Computed values

Task: estimate the GLLB-SC result for the lead hafnium sulfide PbHfS₃ (No. 62).
Answer: calculated band gap Eg 2.59 eV

Task: estimate the PBEsol result for intermetallic Tl₅AlBi₆ (No. 139).
Answer: calculated band gap Eg 0.00 eV

Task: estimate the WC result for zincblende cupric oxide.
Answer: calculated band gap Eg 0.00 eV

Task: estimate the PBEsol result for smithsonite (zinc carbonate) (+1.5% uniaxial strain along [1-100]).
Answer: calculated band gap Eg 3.61 eV

Task: estimate the HSE06@PBE result for the lead magnesium selenide PbMg₄Se₅ (No. 44) (on the lattice of PbCd4Se5).
Answer: calculated band gap Eg 2.23 eV

Q: What does PBEsol give for the yttrium scandium indium nitride Y₃Sc₃InN₇ (No. 160) (+1.5% biaxial strain in the (0001) plane)?
A: The calculated band gap Eg is 0.24 eV.

Task: estimate the GW (G0W0@PBE) result for antifluorite magnesium germanide (No. 225).
Answer: calculated band gap Eg 0.51 eV
When it is measured, the band gap is 0.54 eV (antifluorite, 298 K, indirect).

Task: estimate the PBE0 result for Mg2SiO4 (Fd-3m).
Answer: calculated band gap Eg 7.40 eV
When Mg2SiO4 (forsterite, olivine, Pnma) is measured, the band gap is 8.8 eV (approximate).

Task: estimate the PBEsol result for the cadmium beryllium sulfide CdBe₄S₅ (No. 160).
Answer: calculated band gap Eg 1.85 eV

Task: estimate the PBE result for intermetallic Fe₃Pt₂Co₃ (No. 115) (-1% biaxial strain in the (001) plane).
Answer: calculated band gap Eg 0.00 eV

Q: What does PBEsol give for ordered Ge₀.₂Si₀.₈C (No. 119) (-1.2% uniaxial strain along [110])?
A: The calculated band gap Eg is 1.11 eV.

Task: estimate the LAK result for fluorite-type tin dioxide.
Answer: calculated band gap Eg 1.01 eV
Measurements on SnO2 (P42/mnm) find a band gap of 3.6 eV (bulk).

Task: estimate the PBE0@PBE result for the indium gallium aluminum nitride InGa₂Al₃N₆ (No. 156) (-2% uniaxial strain along [0001]).
Answer: calculated band gap Eg 3.23 eV

Task: estimate the GLLB-SC result for the magnesium gallium aluminum oxide MgGaAlO₄ (No. 74).
Answer: calculated band gap Eg 6.63 eV

Q: What does RPBE give for the magnesium mercury oxide Mg₅HgO₆ (No. 10)?
A: The calculated band gap Eg is 1.60 eV.

Task: estimate the HSE06@PBE result for a sheet of SnGeSeTe.
Answer: calculated band gap Eg 0.77 eV

Task: estimate the PBE result for ordered Sc₀.₅In₀.₅N (No. 5).
Answer: calculated band gap Eg 1.17 eV

Task: estimate the LDA result for chalcopyrite cadmium germanium arsenide (No. 122) (+0.75% biaxial strain in the (001) plane).
Answer: calculated band gap Eg 0.00 eV
In experiments on unstrained CdGeAs2 (I-42d), the band gap is 0.57 eV.

Q: What does HSEsol give for the magnesium cobalt titanium oxide MgCoTi₂O₆ (No. 146)?
A: The calculated band gap Eg is 3.68 eV.

Task: estimate the HSE06@PBE result for GeSi₂N₄ (No. 9).
Answer: calculated band gap Eg 4.96 eV

Task: estimate the GW (G0W0@PBE) result for half-Heusler titanium cobalt antimonide (No. 216) (+2.4% uniaxial strain along [110], other dimensions held).
Answer: calculated band gap Eg 1.36 eV

Q: What does HSE03 give for CdI2-type MgI2 (P-3m1) (-1.6% biaxial strain in the (0001) plane)?
A: The calculated band gap Eg is 4.24 eV.

Task: estimate the PBEsol result for Ta₃Ge₄Si₂ (No. 5) (+2.25% shear strain between [010] and [001]).
Answer: calculated band gap Eg 0.00 eV

Task: estimate the LDA (VWN) result for hcp hafnium (No. 194).
Answer: calculated band gap Eg 0.00 eV
In the lab, it shows a band gap of 0 eV (a metal, no gap).

Task: estimate the HSE06@PBE result for Sn2GeSi3N8 (Pm) (+2.25% shear strain between [010] and [100]).
Answer: calculated band gap Eg 3.17 eV

Q: What does LDA give for GaAlAsSb (No. 156) (on the lattice of GaAlPSb)?
A: The calculated band gap Eg is 0.43 eV.

Q: What does GW (G0W0@PBE) give for alpha-quartz silica (No. 154) (at 1.5 GPa)?
A: The calculated band gap Eg is 9.14 eV.
As measured, SiO2 (hexagonal, P3121) at ambient pressure has a band gap of 8.9 eV (direct).

Q: What does rev-vdW-DF2 give for TiSn2S5Se (P3m1) (+1.5% uniaxial strain along [0001]) (remark: doubtful: the gap is so narrow that the bands may be crossed or inverted)?
A: The calculated band gap Eg is 0.06 eV.

Task: estimate the PBE0 result for Sc2GeSiO7 (Cm) (at 4 GPa).
Answer: calculated band gap Eg 7.28 eV

Task: estimate the HSE03 result for the silver copper indium sulfide AgCuIn₂S₄ (No. 82).
Answer: calculated band gap Eg 1.05 eV

Task: estimate the PBEsol result for Ta₃Nb₃C₂As₄ (No. 164).
Answer: calculated band gap Eg 0.00 eV

Task: estimate the WC result for dinickel silicide (Ni₂Si) (No. 189).
Answer: calculated band gap Eg 0.00 eV
Experimentally, Ni2Si (Pnma) has a band gap of 0 eV (metallic, no gap).